First-principles data

crystal  symmetry  system  functional  remark  maximum zone-center phonon frequency (no LO-TO splitting) [cm-1]  experiment
hexagonal SrLiBi  P6₃/mmc  -  DFT-r2SCAN  without LO-TO splitting  348  -
trigonal TiMoGeC₃  P3m1  +1.6% (0001) biaxial strain, out-of-plane dimension fixed  PET-MAD-S 1.6 (machine-learned potential)  without LO-TO splitting  689  -
tetragonal ordered ZnS₀.₅Se₀.₅  I4̄2d  -  DFT-PBEsol  without LO-TO splitting  314  -
wurtzite beryllium telluride  -  -0.75% isotropic strain within the (112̄0) plane  DFT-r2SCAN  without LO-TO splitting  512  BeTe (F-43m): highest zone-centre phonon = 461 cm⁻¹ (film, Raman scattering)
B2 RhAl  Pm-3m  +1% uniaxial strain along [110]  vdW-DF-cx  without LO-TO splitting  291  -
tetragonal V₂TaSi₂  P4/mbm  -  MACE-MPA-0 (machine-learned potential)  without LO-TO splitting  437  -
rhombohedral MgCdPd₃Si  R3m  uniaxial strain ε = -0.8% along [11̄00]  DFT-r2SCAN  without LO-TO splitting  354  -
Na4AuBr2Cl  P2/m  -  DFT-PBEsol  without LO-TO splitting  210  -
tetragonal TaVRu₂  P4/mmm  -  DFT-r2SCAN  without LO-TO splitting  246  -
tetragonal GePb₂C₂Sn  I4̄m2  -  DFT-HSE06  without LO-TO splitting  591  -
AlB2-type zirconium diboride  -  uniaxial strain ε = -2.4% along [11̄00]  DFT (LDA)  without LO-TO splitting  867  -
Hf3Sb2  R-3m  -  DFT-r2SCAN  without LO-TO splitting  190  -
tetragonal Ti₃Mn₂Pd  P4/mmm  -  DFT-r2SCAN  without LO-TO splitting  370  -
tetragonal Pd₅AuCu₂  I4/mmm  -  DFT-PBEsol  without LO-TO splitting  257  -
CdHgZn6S8  P3m1  -  PET-MAD-S 1.6 (machine-learned potential)  without LO-TO splitting  351  -
monoclinic Mg₅HgO₆  P2/m  -  PET-OMat-S (machine-learned potential)  without LO-TO splitting  593  -
tetragonal Ti₄Zn  I4/mmm  -1.2% isotropic strain within the (100) plane  DFT-HSE06  without LO-TO splitting  283  -
rhombohedral lead metastannate  R3̄  fixed CdSnO₃ cell  DFT-r2SCAN  without LO-TO splitting  678  -
tetragonal AgAcPH  P4/nmm  shear strain of +3.6% between the [100] and [001] directions  SevenNet-0 (machine-learned potential)  without LO-TO splitting  916  -
tetragonal Ta₃Tl  P4/mmm  pressurized to 3 GPa  DFT-r2SCAN  without LO-TO splitting  187  -
wadsleyite (magnesium orthosilicate)  -  -  DFT-HSE06  without LO-TO splitting  951  Mg2SiO4 (Fd-3m): highest zone-centre phonon = 834 cm⁻¹ (Raman)
rhombohedral InGa₃Al₃P₇  R3m  -  PET-OMAD-S (machine-learned potential)  without LO-TO splitting  454  -
cubic ordered Mg₀.₇₅Zn₀.₂₅Te  P4̄3m  +4.5% (111) biaxial strain, out-of-plane dimension fixed  DFT-r2SCAN  without LO-TO splitting  250  -
hexagonal HfSe  P6̄m2  fixed TiSe cell  BEEF-vdW  without LO-TO splitting  272  -